DFT results

r2SCAN+rVV10 predicts that GaGeAsTe (R3m) has a ΔE$_f$ of -0.19 eV per atom.

r2SCAN+rVV10 gives the (010) ordered SnSe$_{0.5}$S$_{0.5}$ surface (Pmc2$_1$) a surface energy σ of 0.36 J m-2.

r2SCAN predicts that YTc$_2$ (P4$_1$2$_1$2) has a ΔE$_f$ of -0.14 eV per atom.

r2SCAN+rVV10 predicts that the (101) surface of NaZn2AlTe4 (I-42m) (remark: may be polar) has a surface energy σ of 0.48 J m-2.

r2SCAN+rVV10 predicts that CsAlTe2 (C2/c) (temperature: 300) has a c-axis phonon thermal conductivity κ$_{ph}$ at T = 300 K (Boltzmann transport equation, r²SCAN meta-GGA) of 0.28 W m⁻¹ K⁻¹.

r2SCAN+rVV10 gives Sr$_3$PdH$_4$O (P4/mmm) a ΔE$_f$ of -1.02 eV per atom.

r2SCAN gives SiC (Pbam) a mean atomic volume of 10.5 Å³ per atom. In experiments on SiC (R3m), the volume is 10.36 Å³/atom (diffraction).

r2SCAN+U gives Ba$_6$Ni$_5$O$_{15}$ (R32) a mean atomic volume of 13.9 Å³ per atom.

r2SCAN gives Ag$_2$Te$_3$ (R$\bar{3}$m) a ΔE$_f$ of 0.02 eV per atom.

r2SCAN, harmonic gives vaterite LuBO3 (C2/c) a r2SCAN wavenumber of the lowest Γ-point optical phonon (negative when imaginary) of 77 cm-1, a highest q = 0 phonon frequency from the analytic part of the r2SCAN dynamical matrix of 1224 cm-1, a minimum r2SCAN phonon frequency at cell-doubling zone-boundary points (negative if imaginary) of 65 cm-1, a most negative vibrational frequency with the r2SCAN meta-GGA (0 if all frequencies are real) of 0 cm-1, an upper limit of the r2SCAN phonon spectrum of 1224 cm-1 and a ⟨ω$_{ph}$⟩ (r2SCAN) of 509 cm-1.

r2SCAN predicts that BeAlSiO3N (P21/m) has a ρ of 3.02 g/cc, an E$_{compound}$ − E$_{competing}$ phases of 40 meV/atom and an atomisation energy per atom of 6.28 eV per atom.

HSE06 gives double perovskite Ca$_3$WO$_6$ a ΔE$_f$ of -2.85 eV per atom. In experiments on it, the formation enthalpy is -2933 kJ/mol, or -3.0399 eV/atom (298 K).